Computed values

ordered Zn0.4Cd0.6S0.8Te0.2 (space group I-4m2)
functional: Stillinger-Weber (force field)
polycrystalline shear modulus in the Voigt-Reuss-Hill approximation: 27.86 GPa
Hill Young's modulus E_H: 73.67 GPa
elastic constant C11: 125.1 GPa
elastic constant C12: 41.53 GPa
elastic constant C13: 50.43 GPa
elastic constant C33: 91.21 GPa

NiPtAl14 (space group Cmmm)
functional: EAM (force field)
polycrystalline shear modulus in the Voigt-Reuss-Hill approximation: 36.89 GPa
Hill Young's modulus E_H: 95.22 GPa
highest Γ-point phonon frequency of the simulation cell: 325.1 1/cm
excess enthalpy over a mechanical mixture of C2/m NiAl7 and C2/m PtAl7: 4.434 meV per atom

Cu4InGa3O8 (space group P2/m)
functional: SevenNet-0 (machine-learned potential)
polycrystalline shear modulus in the Voigt-Reuss-Hill approximation: 39.28 GPa
Hill Young's modulus E_H: 107.8 GPa
ν (Hill average): 0.372

Fe2CoNi (space group P4/mmm)
functional: EAM (force field)
remark: doubtful: it relaxed to a cell whose proportions differ from the given one's by over 8%
polycrystalline shear modulus in the Voigt-Reuss-Hill approximation: 54.22 GPa
Hill Young's modulus E_H: 145.8 GPa
elastic constant C11: 177.3 GPa
elastic constant C12: 145.9 GPa
elastic constant C13: 146.4 GPa
elastic constant C33: 177.8 GPa

La2YAlO6 (space group P21)
functional: SevenNet-0 (machine-learned potential)
polycrystalline shear modulus in the Voigt-Reuss-Hill approximation: 47.60 GPa
Hill Young's modulus E_H: 123.9 GPa
highest Γ-point phonon frequency of the simulation cell: 698.3 1/cm
excess enthalpy over a mechanical mixture of Cmc21 La3AlO6 and Cmc21 Y3AlO6: 2.731 meV per atom
ν (Hill average): 0.301
polycrystalline longitudinal sound velocity: 5.601 km/s

Hf4ZrSe10 (space group C2/m)
functional: PET-OMAD-S+D3(BJ) (machine-learned potential)
polycrystalline shear modulus in the Voigt-Reuss-Hill approximation: 32.63 GPa
Hill Young's modulus E_H: 78.26 GPa
ν (Hill average): 0.199

ordered Si0.25Ge0.75 (space group P-4m2)
functional: DFT-PBEsol
polycrystalline shear modulus in the Voigt-Reuss-Hill approximation: 52.40 GPa
Hill Young's modulus E_H: 127.6 GPa
mixing enthalpy (reference states: Si and Ge, both in space group Fd-3m): 14.99 meV per atom
ν (Hill average): 0.218
polycrystalline longitudinal sound velocity: 5.618 km/s
transverse wave speed c_T in a polycrystalline solid: 3.375 km/s

rock salt baria
functional: MACE-MPA-0 (machine-learned potential)
polycrystalline shear modulus in the Voigt-Reuss-Hill approximation: 34.24 GPa
Hill Young's modulus E_H: 87.14 GPa
elastic constant C11: 113.8 GPa
elastic constant C12: 38.85 GPa
elastic constant C44: 32.24 GPa
ν (Hill average): 0.273
experiment: shear modulus = 36.7 GPa, C11 = 126 GPa, C12 = 49 GPa, C44 = 33.7 GPa (experimental value quoted from Madelung's handbook), Poisson's ratio = 0.256 (rock salt, single crystal, 298 K, Hill average from single-crystal constants, ultrasonic pulse)

NbW4 (space group Fmmm)
functional: MACE-MPA-0 (machine-learned potential)
polycrystalline shear modulus in the Voigt-Reuss-Hill approximation: 127.0 GPa
Hill Young's modulus E_H: 337.6 GPa

YSc2N3 (space group Pmmm)
functional: PET-OMat-S (machine-learned potential)
polycrystalline shear modulus in the Voigt-Reuss-Hill approximation: 134.1 GPa
Hill Young's modulus E_H: 320.6 GPa

CaCdZn2Br8 (space group P-1)
functional: PET-OMAD-S+D3(BJ) (machine-learned potential)
polycrystalline shear modulus in the Voigt-Reuss-Hill approximation: 12.77 GPa
Hill Young's modulus E_H: 32.88 GPa
highest Γ-point phonon frequency of the simulation cell: 241.7 1/cm
excess enthalpy over a mechanical mixture of C2/m CdZnBr4 and C2/m CaZnBr4: 1.189 meV per atom
ν (Hill average): 0.288

Ga2Al2GeO8 (space group C2/m)
functional: MACE-MPA-0 (machine-learned potential)
polycrystalline shear modulus in the Voigt-Reuss-Hill approximation: 86.31 GPa
Hill Young's modulus E_H: 218.2 GPa
ν (Hill average): 0.264
polycrystalline longitudinal sound velocity: 7.535 km/s
transverse wave speed c_T in a polycrystalline solid: 4.266 km/s
θ_D from elastic constants: 642.7 K